With DFT (PBE), we obtain for a neutral H interstitial (Hᵢ) in CoPtSi₂ in Pmn2₁ (periodic cell with 32 atoms) a density of states within about 0.4 eV of the Fermi level of 0.248 states/eV per atom. With DFT-LDA, we obtain for SnSi₅GeC₅ in Pm (remark: doubtful: it includes the strain energy of another functional's geometry) an energy of mixing from SnSi5Ge6 and SnSi5C6 in the Pm structure of 233.7 meV/atom. Calculations on the (100) surface of Mg4Zn3O7 in C2/m (9.5 Å film) with r2SCAN meta-GGA yield a surface energy of 1.4 J/m2. Calculations on O substituting for N in Ti2CN in R-3m (14.3% O) with vdW-DF2 yield a density of states within about 0.4 eV of the Fermi level of 0.351 states/eV per atom. With PW91, we obtain for Laves phase RbBi₂ (remark: doubtful) a density of states within about 0.4 eV of the Fermi level of 0.564 states/eV per atom. Calculations on the (001) surface of reidite (ZrSiO4) in I41/a (5.3 Å film) with DFT-LDA yield a theoretical smallest direct gap of 3.986 eV. With DFT (PBEsol), we obtain for a Ge dopant on a Sn site (Ge_Sn) in chalcopyrite BeSnAs₂ (1 in every 8 substituted) a theoretical widest gap near the Fermi level of 0.508 eV and a theoretical gap between filled and empty levels of 0.508 eV. Calculations on CuZn in R-3m with vdW-DF2 yield a density of states within about 0.4 eV of the Fermi level of 0.261 states/eV per atom. With PBEsol+D3(BJ), we obtain for a two-dimensional (2D) nanosheet of 2H-SnS₂ in P3̄m1 (2L) an electron effective mass of 0.38 m_e. Calculations on the ordered PtGe₀.₅Si₀.₅(010) surface in Pmc2₁ (6.1 Å thin film) with PET-MAD-S 1.6 (machine-learned potential) yield a surface energy of 1.7 J/m2. With DFT (PBE), we obtain for a two-dimensional (2D) nanosheet of MoReS₄ in Pm (1-layer slab) (remark: doubtful: the k-mesh, or the interpolation on it, may be too coarse) a density of states within about 0.2 eV of the Fermi level of 0.521 states/eV per atom. Calculations on Ag in Fm-3m with PW91 (remark: doubtful) yield a density of states within about 0.4 eV of the Fermi level of 0.266 states/eV per atom. Calculations on Sn2GeSi in P3m1 with DFT (PBE) yield a lowest optical phonon at the zone centre (negative if imaginary) of 41.28 cm⁻¹. Calculations on the FeNi₃B₄(010) surface in Amm2 (7.1 Å thin film) with r2SCAN meta-GGA (remark: doubtful: it includes the strain energy of another functional's geometry) yield a surface energy of 2.5 J/m2. Calculations on the YGa₃(0001) surface in P6₃/mmc (9.0 Å thin film) with DFT (PBE) (remark: doubtful: it includes the strain energy of another functional's geometry) yield a surface energy of 1.0 J/m2. Calculations on the CoCu(112̄0) surface in P6̄m2 (8.6 Å thin film) with SevenNet-0 (machine-learned potential) yield a surface energy of 1.8 J/m2. Calculations on CuAlTi₂O₆ in R3 with DFT (PBE) yield a bulk modulus of 186 GPa. Calculations on the MgAu₂TiGe₂(112̄0) surface in R3m (4.3 Å thin film) with DFT (PBEsol) yield an electron affinity of 4.4 eV. Calculations on the neutral Pd self-interstitial (Pdᵢ) in face-centered cubic Pd (27-atom supercell, elemental reference states) with DFT-LDA yield a formation energy of 7.0 eV. With PET-MAD-S 1.6 (machine-learned potential), we obtain for RbAu in Pm3̄m a volume of 34 Å³/atom. Measurements on RbAu (Pm-3m) find a volume of 34.41 Å³/atom (293 K, diffraction). Calculations on the (11-20) surface of hcp Hf in P63/mmc (8.0 Å film) with optB88-vdW (remark: doubtful: it includes the strain energy of another functional's geometry) yield a surface energy of 2.1 J/m2. Calculations on P in Cmce with PBE+D3(BJ) yield a density of states within about 0.4 eV of the Fermi level of 0.080 states/eV per atom. Calculations on Zn3STe2 in F222 with Stillinger-Weber (force field) yield a volume of 25 Å³/atom. With DFT (PBEsol), we obtain for the (111) surface of diamond-cubic Ge in Fd-3m (13.1 Å film, hydrogen-capped) an ionization potential of 4.4 eV. Calculations on a P dopant on a Si site (P_Si) (site 2 of 2) in 4H-SiC (1 in every 16 substituted) with DFT (PBEsol) yield a lattice constant a of 3.078 Å, a lattice constant c of 10.03 Å, a mean distance from the doped site to its 4 nearest neighbours of 1.833 Å and a change in volume per atom of -0.552 %. With r2SCAN meta-GGA, we obtain for Ag substituting for Au (site 2 of 2) in Au3Cu3Sn2 in Amm2 (16.7% Ag) a density of states within about 0.4 eV of the Fermi level of 0.273 states/eV per atom. With DFT (PBEsol), we obtain for a neutral Pd-on-Co antisite in FeCoPd in Imm2 (27-atom cell, from the pure elements) a formation energy of -0.2 eV. Calculations on CdO in Fm3̄m with MACE-MPA-0 (machine-learned potential) yield a bulk modulus of 123 GPa. Experimentally, it has a bulk modulus of 140 GPa. Calculations on the ordered Mg₀.₂₅Cd₀.₇₅S₀.₅Se₀.₅(010) surface in Cm (6.3 Å thin film) with PBEsol+D3 yield an electron affinity of 4.0 eV. With DFT (PBE), we obtain for the B33 ZrNi(010) surface in Cmcm (10.0 Å thin film) a surface energy of 1.6 J/m2. Calculations on the (010) surface of YTaO4 in P21/c (7.4 Å film) with revTPSS (remark: doubtful: it includes the strain energy of another functional's geometry) yield a surface energy of 1.0 J/m2. Calculations on the (010) surface of TiSiO4 in Cmmm (9.4 Å film) with r2SCAN meta-GGA yield an electron affinity of 6.7 eV.